Q: What does r²SCAN give for Hg5Se2Te3 [R3m] (remark: without LO-TO splitting)?
A: The highest optical phonon frequency at Γ is 166 cm⁻¹.

Q: What does vdW-DF2 give for MgLiVO4 [Cmcm] (at a pressure of 5 GPa) (remark: without LO-TO splitting)?
A: The highest optical phonon frequency at Γ is 879 cm⁻¹.

Task: estimate the MACE-MPA-0 (machine-learned potential) result for Y6BiO12 [R-3] (remark: without LO-TO splitting).
Answer: highest optical phonon frequency at Γ 601 cm⁻¹

Task: estimate the HSE06 result for Ta5Nb [P4/mmm] (remark: without LO-TO splitting).
Answer: highest optical phonon frequency at Γ 190 cm⁻¹

Q: What does HSE06 give for Ti2RhNi [P4/mmm] (constrained to the Sc2RhNi lattice) (remark: without LO-TO splitting)?
A: The highest optical phonon frequency at Γ is 249 cm⁻¹.

Task: estimate the HSE06 result for Ge5Si3 [Cm] ((010) plane strained biaxially by -1%) (remark: without LO-TO splitting).
Answer: highest optical phonon frequency at Γ 425 cm⁻¹

Task: estimate the GGA-PBEsol result for Sr2SnPbSi [Pm] ((010) plane strained biaxially by +1.2%) (remark: without LO-TO splitting).
Answer: highest optical phonon frequency at Γ 276 cm⁻¹

Task: estimate the EAM (force field) result for Fe6Co4NiPd [C2/m] (remark: doubtful: it relaxed to a cell whose proportions differ from the given one's by over 8%; without LO-TO splitting).
Answer: highest optical phonon frequency at Γ 323 cm⁻¹

Task: estimate the EAM (force field) result for CoPt3Al4 [R3] (at a pressure of 4.5 GPa) (remark: without LO-TO splitting).
Answer: highest optical phonon frequency at Γ 336 cm⁻¹

Task: estimate the GGA-PBEsol result for LiCN (lithium cyanide) [Pnma] (remark: without LO-TO splitting).
Answer: highest optical phonon frequency at Γ 2127 cm⁻¹

Task: estimate the SevenNet-0 (machine-learned potential) result for Sr3AlPO3 [P63/mmc] (remark: without LO-TO splitting).
Answer: highest optical phonon frequency at Γ 889 cm⁻¹

Q: What does PET-MAD-S 1.6+D3(BJ) (machine-learned potential) give for PdPbF6 [R-3] ((0001) plane strained biaxially by -2%) (remark: without LO-TO splitting)?
A: The highest optical phonon frequency at Γ is 566 cm⁻¹.

Q: What does GGA-PBEsol give for NiB [Cmcm] (-4.5% uniaxial strain along [010]) (remark: without LO-TO splitting)?
A: The highest optical phonon frequency at Γ is 812 cm⁻¹.

Q: What does GGA-PBEsol give for KPSSe2 [Immm] (remark: without LO-TO splitting)?
A: The highest optical phonon frequency at Γ is 508 cm⁻¹.

Task: estimate the r²SCAN result for FePd2Cu [P4/mmm] (remark: without LO-TO splitting).
Answer: highest optical phonon frequency at Γ 253 cm⁻¹

Task: estimate the LDA result for Co3Si [P63/mmc] (remark: without LO-TO splitting).
Answer: highest optical phonon frequency at Γ 390 cm⁻¹

Q: What does GGA-PBEsol give for NaNCO [R3m] (at a pressure of 7.5 GPa) (remark: without LO-TO splitting)?
A: The highest optical phonon frequency at Γ is 2346 cm⁻¹.

Q: What does r²SCAN give for Cs3F2Br [P-3m1] (remark: without LO-TO splitting)?
A: The highest optical phonon frequency at Γ is 199 cm⁻¹.

Task: estimate the r2SCAN+D3(BJ)-ATM result for CsSbCl6 (cesium hexachloroantimonate) [R-3] ((0001) plane strained biaxially by -1.2%) (remark: without LO-TO splitting).
Answer: highest optical phonon frequency at Γ 328 cm⁻¹

Task: estimate the r²SCAN result for In3Ga3Al2P8 [R3m] (remark: without LO-TO splitting).
Answer: highest optical phonon frequency at Γ 463 cm⁻¹

Q: What does CHGNet 0.3.0 (machine-learned potential) give for GeC (germanium carbide) [P-6m2] ((0001) plane strained biaxially by -2%) (remark: without LO-TO splitting)?
A: The highest optical phonon frequency at Γ is 910 cm⁻¹.

Task: estimate the r²SCAN result for La6BiO12 [R-3] (remark: without LO-TO splitting).
Answer: highest optical phonon frequency at Γ 556 cm⁻¹

Q: What does GGA-PBEsol give for SiO2 (silica) [Pna21] (remark: without LO-TO splitting)?
A: The highest optical phonon frequency at Γ is 1175 cm⁻¹.
Measurements on SiO2 (rutile (stishovite), P42/mnm) find a highest zone-centre phonon of 967 cm⁻¹ (Raman scattering).

Q: What does HSE06 give for SrPbF6 (strontium hexafluoroplumbate) [R-3] (constrained to the SrSnF6 lattice) (remark: without LO-TO splitting)?
A: The highest optical phonon frequency at Γ is 573 cm⁻¹.

Task: estimate the GGA-PBEsol result for delafossite RhPdO2 (remark: without LO-TO splitting).
Answer: highest optical phonon frequency at Γ 674 cm⁻¹
Measurements on it find a highest zone-centre phonon of 664 cm⁻¹ (delafossite, A1g, highest of Raman-active modes only, Raman scattering).

Q: What does PET-OMAD-S+D3(BJ) (machine-learned potential) give for InGa3Al2Sb6 [C222] (remark: without LO-TO splitting)?
A: The highest optical phonon frequency at Γ is 318 cm⁻¹.

Q: What does GGA-PBEsol give for LaTiIr2Ga [I-4m2] (remark: without LO-TO splitting)?
A: The highest optical phonon frequency at Γ is 266 cm⁻¹.

Task: estimate the r²SCAN result for KSrP [F-43m] (remark: without LO-TO splitting).
Answer: highest optical phonon frequency at Γ 196 cm⁻¹

Q: What does r²SCAN give for Ca3Nb2O8 [C2/m] (remark: without LO-TO splitting)?
A: The highest optical phonon frequency at Γ is 887 cm⁻¹.

Q: What does r²SCAN give for AlAs (aluminum arsenide) (remark: without LO-TO splitting)?
A: The highest optical phonon frequency at Γ is 358 cm⁻¹.
Measurements on it find a highest zone-centre phonon of 363 cm⁻¹ (zinc blende, Raman).

Q: What does MACE-MPA-0 (machine-learned potential) give for SrCaY2Au4Zn4 [C2/m] (+2.4% biaxial strain in the (001) plane, other dimensions held) (remark: without LO-TO splitting)?
A: The highest optical phonon frequency at Γ is 149 cm⁻¹.

Q: What does r2SCAN+D3(BJ) give for Hg2Ga2S3Te [P3m1] (at 1 GPa) (remark: without LO-TO splitting)?
A: The highest optical phonon frequency at Γ is 253 cm⁻¹.